formula	space group	case	experimental value	method	remark	result
SbPSe	P4/nmm	-	-	r2SCAN+D3(BJ)	-	formation energy 0.19 eV per atom
Ag4HfSc5	P4/mmm	-	-	HSE	-	volume 20.9 Å³ per atom
Bi2O2Se	I4/mmm	-1.6% uniaxial strain along [100]	-	PBEsol+D3(BJ)	-	calculated smallest direct gap 1.328 eV
Ga4Ni2CoCa	R-3m	-	-	MS-B86bl	-	density of states within about 0.2 eV of the Fermi level 0.537 states/eV per atom
Nb6Cr5Ni	Immm	-	-	HSE	-	volume 14.5 Å³ per atom
ordered CdHf0.5Ti0.5O3	R3	-3% strain applied along the [0001] axis	-	PET-OMat-S (machine-learned potential)	-	volume 12.7 Å³ per atom
Ge7Si6C3	R3m	at p = 6 GPa	-	r²SCAN	-	volume 16.5 Å³ per atom
ordered AlP0.25As0.75	Amm2	-	-	WC	-	hole mass (harmonic mean over directions) 0.254 m_e; shear modulus (Hill average) 40.91 GPa; Young's modulus (Hill average) 104.1 GPa; Poisson's ratio (Hill average) 0.272; Vickers hardness (empirical estimate) 6.178 GPa
Sn2RbCsO3	R-3m	-	-	LDA	without LO-TO splitting	highest zone-center phonon 695 cm⁻¹
Cr4W4Ta	I4/mmm	at p = 12 GPa	-	HSE	-	volume 13.6 Å³ per atom
CoIrCr4Si2	P-4m2	-	-	LDA	doubtful	magnetic moment 0.26 μB per atom
SnSSe	P63mc	+2% biaxial strain in the (0001) plane	SnSSe (alloy, P-3m1): band gap 1.59 eV (nanostructure, diffuse reflectance)	GW (G₀W₀@PBE)	-	calculated band gap 1.30 eV
Zn2Ag5	P-1	-	-	GGA-PBEsol	-	density 10.01 g/cm³; mean distance to the nearest neighbour 2.736 Å; lattice constant a 4.818 Å; lattice constant b 4.878 Å; lattice constant c 4.978 Å; mean distance from the Zn site to its 12 nearest neighbours 2.813 Å
ordered Mg0.5Hg0.5S	P3m1	-	-	GGA-PBEsol	-	volume 23.9 Å³ per atom
Au5Nb	Cmmm	-1% (001) biaxial strain	-	r²SCAN	-	volume 17.6 Å³ per atom
ordered AgZnAl0.5Ga0.5Se3	P1	under uniaxial strain of -4.5% in the [010] direction, other dimensions fixed	-	HSE	-	electron effective mass 0.15 electron masses
SnAuCo2	P4/mmm	+2% biaxial strain in (100), no Poisson relaxation	-	GGA-PBEsol	-	lowest optical phonon at the zone centre (negative if imaginary) 76.61 cm⁻¹
RhCdH6	R-3	-	-	SevenNet-0 (machine-learned potential)	doubtful: it relaxed to a cell whose proportions differ from the given one's by over 8%	lowest optical phonon at the zone centre (negative if imaginary) -69.07 cm⁻¹
MnPbBaO4	I4mm	-	-	r²SCAN	-	volume 14.1 Å³ per atom
V3HfSSe7	Cm	-	-	HISS	-	calculated band gap 0.00 eV
Zn6Pd2Pt	C2/m	-2.25% (001) biaxial strain	-	HSE	-	volume 14.2 Å³ per atom
ordered In0.2Ga0.8P0.8Sb0.2	Imm2	+2% biaxial strain in (001), no Poisson relaxation	-	r²SCAN	-	energy relative to the unstrained cell 9.297 meV/atom; mean in-plane stress, positive in tension 3.162 GPa
Fe2MoTiAs4	Pm	at the lattice parameters of CrMoFe2As4	-	HISS	-	calculated band gap 0.00 eV
HgPb4S3Se2	I4mm	-	-	PET-OMat-S (machine-learned potential)	-	lowest optical phonon at the zone centre (negative if imaginary) 12.39 cm⁻¹
Cu2Pt3	R-3m	-	-	HSE	-	calculated band gap 0.00 eV
CoRhSr2Si2	P-4m2	+1.2% (001) biaxial strain	-	r²SCAN	-	lattice constant a 4.033 Å; lattice constant c 8.950 Å; density 4.487 g/cm³; mean distance to the nearest neighbour 2.631 Å; shortest distance from Sr to its first shell of neighbours 3.234 Å; longest distance from Sr to its first shell of neighbours 3.364 Å
β-KrF2	-	at p = 8 GPa	-	r2SCAN+D3(BJ)	-	volume 15.7 Å³ per atom
ZnNi9As2	P4/mmm	-	-	GGA-PBEsol	-	density of states within about 0.4 eV of the Fermi level 0.845 states/eV per atom; shear modulus (Hill average) 84.41 GPa; Young's modulus (Hill average) 223.2 GPa; elastic constant C11 292.9 GPa; elastic constant C12 167.4 GPa; elastic constant C13 169.6 GPa
MnMgSi	P4/nmm	under uniaxial strain of +2.4% in the [001] direction, other dimensions fixed	-	HSE	-	magnetic moment 1.09 μB per atom
L1₂-ordered AgPt3	-	under uniaxial strain of +2.25% in the [111] direction, other dimensions fixed	-	EAM (force field)	-	energy relative to the unstrained cell 7.847 meV/atom; uniaxial stress, positive in tension 6.936 GPa
SnMnSr	P4/nmm	at p = 1.5 GPa	-	GAM	-	calculated band gap 0.00 eV
ordered TaMo0.5W0.5SiC3	Cm	-	-	r²SCAN	-	lattice constant a 17.78 Å; lattice constant b 3.186 Å; lattice constant c 5.515 Å; density 8.605 g/cm³; mean distance to the nearest neighbour 1.979 Å; β of the conventional cell 108.0 °